First-principles data

compound; space group; case; method; remark; theoretical min. direct gap [eV]; experiment
delafossite CuRhO₂; -; (0001)-plane biaxial strain: +3%, cell clamped out of plane; GLLB-SC; -; 2.048; -
marcasite-type FeSe2; Pnnm; +2% biaxial strain in the (010) plane; WC; -; 0.653; -
Ge2SnTiO6; P4/mmm; -; DFT-HSE06; -; 3.131; -
CdI2-type hafnium(IV) selenide; -; -; GW (G₀W₀@PBE); -; 2.143; smallest direct gap = 2.02 eV (1T, reflectivity)
GaAl₃N₄; Cm; (001)-plane biaxial strain: +1%, cell clamped out of plane; HSE06@PBE; -; 4.662; GaAl3N4 (alloy, P63mc): band gap = 5.2 eV (film, doped, 295 K, photoluminescence)
InSc3O6; Cm; -; DFT (LDA); -; 3.748; -
Li₂BiAsF₁₂; P-1; under uniaxial strain of -0.5% in the [001] direction; vdW-DF; -; 2.596; -
KAgIn2Se4; I-4; at 4 GPa; HSEsol; doubtful: the step to a band edge, which was taken from another method's bands, may not hold here; 0.637; -
PbZnSnSe₄; I-4; under uniaxial strain of -2% in the [001] direction; DFT-r2SCAN; -; 1.460; -
Zn₈S₂Se₃Te₃; Pm; under biaxial strain of -1.5% in the (001) plane; PBE0@PBE; -; 1.977; -
cubic diamond (carbon); -; -; GW (G₀W₀@LDA); -; 7.365; smallest direct gap = 7.4 eV (diamond, 300 K)
Al₄P₃As; Cm; -; DFT-r2SCAN; -; 2.046; -
lanthanum aluminum oxide; Imma; at 3 GPa; DFT-PBEsol; -; 3.757; LaAlO3 (perovskite, R-3c) at ambient pressure: band gap = 5.6 eV
SrLa₂SnO₆; P2₁/c; -; HSE06@PBE; -; 3.464; -
KTaO3; Pm-3m; -; DFT-r2SCAN; -; 3.248; smallest direct gap = 4.15 eV (295 K, spectroscopic ellipsometry)
Ga₃AlAs₄; Amm2; at 1.5 GPa; HSE06@PBE; -; 1.605; Ga0.75Al0.25As (alloy, F-43m): band gap = 1.81 eV (film, 300 K, direct, reflectivity)
zirconium orthosilicate; P-42₁m; -; DFT (LDA); -; 2.591; -
GaInO3; C2/m; at 6 GPa; HSE06@PBE; -; 3.232; GaInO3 (β-Ga2O3 type, C2/m) at ambient pressure: band gap = 3.3 eV (approximate)
Ga₄PAs₃; R3m; under uniaxial strain of -4.5% in the [0001] direction; HSE03; -; 0.850; Ga4PAs3 (alloy, F-43m): band gap = 1.72 eV (film, photoluminescence)
WMo₃S₇Te; P3m1; under biaxial strain of -1% in the (0001) plane; HSE06@PBE; -; 1.618; -
SiGeO₄; P2₁/c; under biaxial strain of +0.75% in the (001) plane; HSE06@PBE; -; 4.980; -
M'-yttrium orthotantalate; -; starting from a monoclinic Pc cell; DFT-r2SCAN; -; 4.909; YTaO4 (C2/c): optical gap = 5.0 eV (single crystal, absorption edge from Tauc plots of polarized transmittance)
MgTiO3; P4mm; -; GW (G₀W₀@PBE); -; 5.078; MgTiO3 (geikielite, R-3): band gap = 3.7 eV
InGaSe₂; P6₃mc; under biaxial strain of -1.5% in the (0001) plane; rev-vdW-DF2; -; 0.574; -